DFT results

Q: What does DD-PBE0 give for SnCa₂GeSe₄ (P2/m, No. 10) (-2.25% (001) biaxial strain)?
A: The theoretical Eg is 1.5 eV.

Q: What does HSE06 give for Sn₂AuNi₂ (P3m1, No. 156) (at p = 12 GPa) (remark: without LO-TO splitting)?
A: The highest Γ-point phonon frequency is 276 cm⁻¹.

Task: estimate the r2SCAN result for TaBiO5 (P4/n).
Answer: me* 0.49 m0

Task: estimate the r2SCAN result for Sn₄MgSe₅ (R-3m, No. 166) (-0.5% (0001) biaxial strain).
Answer: V/N 26 Å3/atom

Q: What does MS0 give for SnNbZr (I4/mmm, No. 139) (+3% (110) biaxial strain)?
A: The V/N is 22 Å3/atom.

Q: What does PBEsol give for Cu₃TlSeS (C2/m, No. 12)?
A: The Debye temperature from elastic constants is 186.9 K.

Task: estimate the PET-MAD-S 1.6 (machine-learned potential) result for BiK₂CsF₆ (R3, No. 146) (at the lattice parameters of CsRb₂BiF₆) (remark: without LO-TO splitting).
Answer: highest Γ-point phonon frequency 400 cm⁻¹

Task: estimate the PBEsol result for Ga₂B₂AsSb₃ (R3m, No. 160).
Answer: V/N 22 Å3/atom

Q: What does PBEsol give for Ni₃Pt₂ (R-3m, No. 166)?
A: The formation energy from the elements is 0.0 eV/atom.

Task: estimate the PBEsol result for Ge (R-3m).
Answer: V/N 19 Å3/atom
Experimentally, Ge (Fd-3m) has a volume of 22.64 Å³/atom (298 K, diffraction).

Task: estimate the PBEsol result for Cu₂Mo (C2/c, No. 15).
Answer: formation energy from the elements 0.3 eV/atom

Q: What does r²SCAN+rVV10 give for Zn₄MgS₂Se₃ (R3m, No. 160)?
A: The hole effective mass mh* harmonically averaged over directions is 0.388 m0.